DFT results

Compound	Symmetry	Case	Method	Remark	Result	measured
rhombohedral ordered In0.75Ga0.25Se0.5S0.5	R3m	+3% equibiaxial strain in (0001)	PBE+D3(BJ)	-	directionally averaged hole effective mass (harmonic mean) 0.352 m_e; E_strain 11.59 meV/atom; half-trace of the in-plane stress tensor (compression negative) 2.278 GPa	-
orthorhombic ordered Ba0.5Ca0.5TiO3	Amm2	-	PBE	-	directionally averaged hole effective mass (harmonic mean) 1.310 m_e	-
orthorhombic HfSnTe4	Imma	-	LDA	-	calculated VBM–CBM gap 0.00 eV	-
orthorhombic ordered Ga0.6Al0.4As	Imm2	-	PBEsol	-	directionally averaged hole effective mass (harmonic mean) 0.139 m_e	-
w-BN	P63mc	-0.8% uniaxial strain along [11-20]	LDA (VWN)	-	calculated VBM–CBM gap 4.93 eV	unstrained BN (phase not stated): band gap 5.8 eV (298 K)
delafossite CuInO2	R-3m	-	PBEsol	doubtful	directionally averaged hole effective mass (harmonic mean) 3.155 m_e	-
orthorhombic Au2InAs	Pmn21	using the Pt2InAs cell parameters	LDA	-	density of electronic states g(E) within roughly 0.2 eV on either side of the Fermi level 0.305 states/eV per atom	-
trigonal MgZn2O3	P3m1	-	LDA	-	calculated VBM–CBM gap 1.45 eV	MgZn2O3 (alloy, P63mc): band gap 3.99 eV (film, optical transmission)
moissanite-6H (SiC)	-	strained +5.4% in shear between [11-20] and [0001]	PBE	-	electron band mass 0.49 m_e	unstrained SiC (6H, P63mc): electron mass 0.61 m_e
post-perovskite Ga2O3	-	-	revPBE	doubtful: it includes the strain energy of another functional's geometry	formation energy from the elements -1.37 eV atom⁻¹	Ga2O3 (C2/m): formation enthalpy -1080 kJ/mol, or -2.24 eV/atom (298 K)
trigonal GeZn5O6	P3m1	-	SevenNet-0 (machine-learned potential)	without LO-TO splitting	highest-frequency Γ mode without LO–TO splitting 520 cm⁻¹	-
monoclinic Sn2Si4C5Ge	Pm	under uniaxial strain of -2.4% in the [100] direction	LDA	-	calculated VBM–CBM gap 0.00 eV	-
trigonal TaWN2	P-3m1	-	r²SCAN	-	density of electronic states g(E) within roughly 0.2 eV on either side of the Fermi level 0.393 states/eV per atom; mean Fermi velocity ⟨vF⟩ 6.220 10⁵ m/s	-
CaV4O9	P4/n	-	PBE+U	-	mean atomic volume 13.2 Å³ per atom	volume 12.42 Å³/atom (diffraction)
orthorhombic ThCoGa4	Cmcm	uniaxially strained by -4.5% along [001], zero transverse strain	r2SCAN+SOC	-	density of electronic states g(E) within roughly 0.4 eV on either side of the Fermi level 0.373 states/eV per atom; E_strain 21.41 meV/atom; longitudinal stress in uniaxial tension (+) or compression (−) -9.204 GPa	-
InAlPAs	P3m1	-0.8% biaxial strain in the (0001) plane	PBE	-	wavenumber of the lowest-lying optical phonon at the Brillouin zone centre (negative if imaginary) 65.77 cm⁻¹	-
trigonal WTiCN	P-3m1	-1.5% equibiaxial strain in (0001)	SevenNet-l3i5 (machine-learned potential)	-	E_strain 10.33 meV/atom; half-trace of the in-plane stress tensor (compression negative) -11.41 GPa	-
monoclinic In5AlP6	Cm	under uniaxial strain of +3% in the [001] direction	r2SCAN+D3(BJ)	-	calculated direct band gap 1.253 eV	-
rhombohedral Hf3Ti4N7	R-3m	+0.8% equibiaxial strain in (0001)	PBE	-	lattice parameter a 3.127 Å; c lattice constant 52.67 Å; density ρ 9.215 g/cm3; mean nearest-neighbour distance 2.191 Å; shortest center-to-vertex distance in the Ti coordination polyhedron 2.154 Å; longest Ti–neighbour distance in the first coordination sphere 2.190 Å	-
orthorhombic Ti3VSi8	Amm2	-1.6% equibiaxial strain in (001)	LDA	-	density of electronic states g(E) within roughly 0.4 eV on either side of the Fermi level 0.358 states/eV per atom; E_strain 8.763 meV/atom; half-trace of the in-plane stress tensor (compression negative) -6.729 GPa	-
cubic PbTiO3	-	-	WC	-	mean atomic volume 12.1 Å³ per atom	PbTiO3 (P4mm): volume 12.62 Å³/atom (298 K, diffraction)
monoclinic TaPt3Se8	P2/m	+1.2% equibiaxial strain in (100)	PBE+D3(BJ)	-	E_strain 2.320 meV/atom; half-trace of the in-plane stress tensor (compression negative) 1.492 GPa	-
rhombohedral ordered PbS0.75Se0.125Te0.125	R-3m	under uniaxial strain of -1% in the [0001] direction	WC	-	directionally averaged hole effective mass (harmonic mean) 0.117 m_e; E_strain 0.428 meV/atom; longitudinal stress in uniaxial tension (+) or compression (−) -0.492 GPa	-
ZrCr3N4	Cmmm	at 3 GPa	PBE	-	lattice parameter a 5.968 Å; lattice parameter b 8.519 Å; c lattice constant 3.064 Å; density ρ 6.465 g/cm3; mean nearest-neighbour distance 2.095 Å; shortest center-to-vertex distance in the N coordination polyhedron 2.048 Å	-
orthorhombic ThPd	Pnma	+1.5% equibiaxial strain in (001)	LDA	-	calculated VBM–CBM gap 0.00 eV	-
H4MnO2BrCl	Cm	+1.5% uniaxial strain along [010]	LDA+U	-	largest local magnetic moment (spin contribution) 4.502 μ_B	-
tetragonal TaNbO5	I4mm	-	r²SCAN	-	lattice parameter a 5.249 Å; c lattice constant 9.583 Å; density ρ 4.450 g/cm3; mean nearest-neighbour distance 1.905 Å	-
triclinic In2Ga4ScAlSe12	P1	-	PBEsol	-	lattice parameter a 7.787 Å; lattice parameter b 8.464 Å; c lattice constant 8.491 Å; density ρ 5.395 g/cm3; mean nearest-neighbour distance 2.499 Å; shortest center-to-vertex distance in the Ga coordination polyhedron 2.424 Å	-
rhombohedral Na2V2O3S3	R3	using the Na2Ta2O3S3 cell parameters	r²SCAN	doubtful	magnetization M 0.25 μB/atom	-
monoclinic TiGe2O6	C2	under uniaxial strain of -3% in the [001] direction	optB88-vdW	doubtful	directionally averaged hole effective mass (harmonic mean) 3.485 m_e	-
trigonal ordered Cd0.25Zn0.75S0.5Se0.5	P3m1	under uniaxial strain of +2.4% in the [1-100] direction	PBE	-	lattice parameter a 4.076 Å; c lattice constant 13.24 Å; density ρ 4.704 g/cm3; mean nearest-neighbour distance 2.443 Å; shortest center-to-vertex distance in the Se coordination polyhedron 2.471 Å; longest Se–neighbour distance in the first coordination sphere 2.604 Å	-
wurtzite ZnSe	P63mc	-	Stillinger-Weber (force field)	-	total energy per atom referenced to the zinc-blende (B3) structure 0.00 meV/atom	-